Calculated properties

Task: estimate the r2SCAN+U result for monoclinic LiNiCr(PO4)2 [Cm].
Answer: incompressibility 130 GPa

Task: estimate the r2SCANh result for monoclinic LaYW2N6 [Pc].
Answer: atomic volume 12.5 Å³ per atom

Q: What does DFT (r2SCAN) give for monoclinic ordered KSn0.5Si1.5As3 [C2/c]?
A: The formation enthalpy is -0.32 eV per atom.

Q: What does strained cells' levels (r2SCAN, without spin-orbit coupling) give for monoclinic Na2ZnPbSn4 [Cc]?
A: The hole deformation potential Ξh is 2.0 eV.

Q: What does hybrid DFT (HSE06) give for orthorhombic ordered Rb0.5K0.5AlO2 [Pbca]?
A: The calculated direct band gap is 5.82 eV.

Q: What does DFT (r2SCAN) give for hexagonal Ba2C12HF [P-6m2]?
A: The 300 K resistivity of 8-nm-wide square nanowires from r2SCAN, corrected for spin-orbit interaction where applicable is 13.8 μΩ cm, the r2SCAN Drude scattering time τ of electrons at 300 K, including any SOC correction is 24.9 fs, the ρph(77 K) from Ziman's formula (r2SCAN, with any SOC correction) is 1.42 μΩ cm, the r²SCAN intraband plasma frequency with spin-orbit coupling correction, if any is 4.45 eV, the relative increase in electron-phonon resistivity with temperature at 300 K in r²SCAN (spin-orbit correction included, if any) is 0.569 % per K and the resistivity anisotropy ρ_max/ρ_min is 155.37.

Task: estimate the DFT (r2SCAN) result for tetragonal PtGa5 [I4/mcm].
Answer: formation enthalpy -0.30 eV per atom

Q: What does Boltzmann equation in PET-OMat, on a structure that the potential relaxed and DFT didn't give for Mg3CoO4 [Pm-3m] (temperature: 300)?
A: The average lattice thermal conductivity at 300 K from the Boltzmann transport equation with a machine-learned potential is 22.86 W/(m·K), the largest principal value of the lattice thermal conductivity tensor at 300 K (machine learning interatomic potential, phonon BTE) is 22.86 W/(m·K), the MLIP-BTE phonon thermal conductivity at 300 K, minimised over all directions is 22.86 W/(m·K), the lattice thermal conductivity anisotropy ratio κ_max/κ_min at 300 K (BTE, machine-learned potential) is 1.00, the directionally averaged lattice thermal conductivity κL of the isotopically pure crystal at 300 K from the phonon BTE with an ML potential is 23.56 W/(m·K) and the average phonon linewidth-to-frequency ratio at 300 K from the Boltzmann transport equation with a machine-learned interatomic potential is 1.40 %.

Q: What does DFT (r2SCAN) give for the (001) surface of SmPN2 [Pmmn] (remark: 4f levels left out)?
A: The ionization potential (IP) is 5.25 eV.

Q: What does r2SCAN+rVV10 give for tetragonal silver gallium ditelluride [I-42d]?
A: The incompressibility is 49 GPa.
When it is measured, the bulk modulus is 41.2 GPa (by x-ray diffraction under pressure, on a powder).

Q: What does DFT (r2SCAN) give for rhombohedral SrNiAl4Si2 [R-3m] (spin-orbit: if heavy)?
A: The phonon contribution to the resistivity at T = 300 K along the best-conducting axis is 22.92 μΩ cm, the resistivity anisotropy ρ_max/ρ_min is 1.79, the ρph(77 K) from Ziman's formula (r2SCAN, with any SOC correction) is 2.99 μΩ cm, the relative increase in electron-phonon resistivity with temperature at 300 K in r²SCAN (spin-orbit correction included, if any) is 0.391 % per K, the r2SCAN Drude scattering time τ of electrons at 300 K, including any SOC correction is 11.5 fs and the r²SCAN intraband plasma frequency with spin-orbit coupling correction, if any is 3.98 eV.

Task: estimate the DFT (r2SCAN) result for a (001)-oriented surface of tetragonal CuAl3As2Te2 [P-4m2] (remark: may be polar).
Answer: surface formation energy 1.03 J m-2

Q: What does HSE06+D3 give for rhombohedral NaCuF2 [R-3m]?
A: The formation enthalpy is -2.02 eV per atom.

Task: estimate the r2SCAN+rVV10 result for triclinic BaSr3SnSeS4 [P1].
Answer: formation enthalpy -2.03 eV per atom

Task: estimate the DFT (r2SCAN) result for rhombohedral GaCrO3 [R3c].
Answer: magnetic moment per atom 0.60 μB per atom

Q: What does r2SCAN+U with independent particles and r2SCAN+U's gap, where absorption reaches 1 per μm give for monoclinic copper(II) oxide [P21/c] (remark: by direct transitions alone, 0.18 eV above the indirect gap)?
A: The absorption onset (α = 1 μm⁻¹) is 1.69 eV.

Q: What does DFT (r2SCAN) give for a (11-20)-oriented surface of rhombohedral OsIr3Al4 [R-3m]?
A: The E_vac − EF is 5.06 eV.

Task: estimate the DFT (r2SCAN) result for a (2-1-16)-oriented surface of rhombohedral Ti3ON [R-3].
Answer: surface formation energy 2.21 J m-2

Task: estimate the DFT (r2SCAN) result for Sr4Ir6O19 [I23] (wavelength: 633, thickness: 10).
Answer: reflectance (633 nm) 45 %, localised surface plasmon Q factor (−ε1/ε2) for 633 nm light 0.79, CIELAB lightness 45, CIE a* 48, CIE 1976 colour parameter b* 2 and CIELAB chroma C*ab 49

Q: What does DFT (r2SCAN) give for Zr10Rh9CuSn2Bi8 [P-4]?
A: The crystal density is 9.72 g/cm3, the ΔE vs. competing phases is -3 meV per atom and the energy of cohesion is 5.29 eV per atom.

Task: estimate the DFT (r2SCAN) result for orthorhombic HoCoSn [Pnma] (remark: 4f moments left out).
Answer: magnetic moment per atom 0.00 μB per atom

Task: estimate the DFT (PBEsol) result for trigonal Mg4Ti2O3N3 [P-3m1].
Answer: G-modulus 152 GPa and Young's modulus E 362 GPa

Task: estimate the DFT (r2SCAN) result for Pd6Ag5Zn [Immm].
Answer: magnetic moment per atom 0.00 μB per atom

Task: estimate the DFT (r2SCAN) result for tetragonal CuZn2GaSe4 [I-4].
Answer: atomic volume 22.2 Å³ per atom